Calculated properties

* YNbCS in R3m, No. 160, under 3 GPa pressure: r²SCAN cell parameter a 3.435 Å, unit-cell parameter c 18.33 Å, mass per unit volume 6.007 g/cc, average nearest-neighbor distance 2.377 Å, shortest S–neighbor distance in the first coordination shell 2.601 Å, first-shell S bond distance (max.) 2.803 Å
* Li2NiW2O8 in P-1, No. 2, -1.5% equibiaxial strain in (010): PBEsol cell parameter a 4.811 Å, unit-cell edge length b 5.570 Å, unit-cell parameter c 5.708 Å, mass per unit volume 7.292 g/cc, average nearest-neighbor distance 1.869 Å, shortest Ni–neighbor distance in the first coordination shell 1.980 Å; vs experimental value: Li2NiW2O8 (triclinic, P-1): a = 4.904, b = 5.597, c = 5.836 Å (300 K, powder XRD refinement, on the paper's own axes)
* MoReS4, 2D slab: PBE cell parameter a 3.143 Å, unit-cell edge length b 5.563 Å, average nearest-neighbor distance 2.397 Å, out-of-plane distance between the outermost atoms 3.266 Å, shortest S–neighbor distance in the first coordination shell 2.381 Å, first-shell S bond distance (max.) 2.465 Å
* beta-copper monochloride: r²SCAN cell parameter a 3.761 Å, unit-cell parameter c 6.279 Å, mass per unit volume 4.273 g/cc, average nearest-neighbor distance 2.297 Å; vs experimental value: a = 3.91, c = 6.42 Å (wurtzite, 298 K); CuCl (γ, zincblende, F-43m): density 4.14 g/cm³
* orthorhombic dinickel germanide, -0.75% equibiaxial strain in (001): PBE cell parameter a 5.118 Å, unit-cell edge length b 3.806 Å, unit-cell parameter c 7.326 Å, mass per unit volume 8.843 g/cc, average nearest-neighbor distance 2.385 Å, shortest Ni–neighbor distance in the first coordination shell 2.371 Å
* InGa2Al3P6 in Cm: PBEsol cell parameter a 12.96 Å, unit-cell edge length b 3.905 Å, unit-cell parameter c 11.06 Å, mass per unit volume 3.418 g/cc, average nearest-neighbor distance 2.371 Å, cell angle beta (conventional cell) 115.2 deg
* Sr2NiBi2O6 in Cmce, No. 64: PBE+U cell parameter a 5.238 Å, unit-cell edge length b 24.83 Å, unit-cell parameter c 5.717 Å
* Sc5N3P2 in R-3m: LDA cell parameter a 3.263 Å, unit-cell parameter c 42.90 Å, mass per unit volume 4.140 g/cc, average nearest-neighbor distance 2.302 Å
* FeCo3S8 in R-3: PBEsol cell parameter a 7.607 Å, unit-cell parameter c 9.322 Å, mass per unit volume 5.216 g/cc, average nearest-neighbor distance 2.207 Å
* Co4NiSi10 in Immm, No. 71, -1.6% equibiaxial strain in (001): r²SCAN cell parameter a 3.701 Å, unit-cell edge length b 5.231 Å, unit-cell parameter c 19.06 Å, mass per unit volume 5.177 g/cc, average nearest-neighbor distance 2.277 Å, shortest Co–neighbor distance in the first coordination shell 2.271 Å
* Ge2Ga2Te5 in P-3m1, -1.5% biaxial strain in the (0001) plane: rev-vdW-DF2 cell parameter a 4.060 Å, unit-cell parameter c 16.87 Å, mass per unit volume 6.363 g/cc, average nearest-neighbor distance 2.825 Å, shortest Ge–neighbor distance in the first coordination shell 2.885 Å, first-shell Ge bond distance (max.) 2.969 Å
* Zr3Mn2Ni6 in Pmmn: PBE cell parameter a 4.877 Å, unit-cell edge length b 8.388 Å, unit-cell parameter c 7.582 Å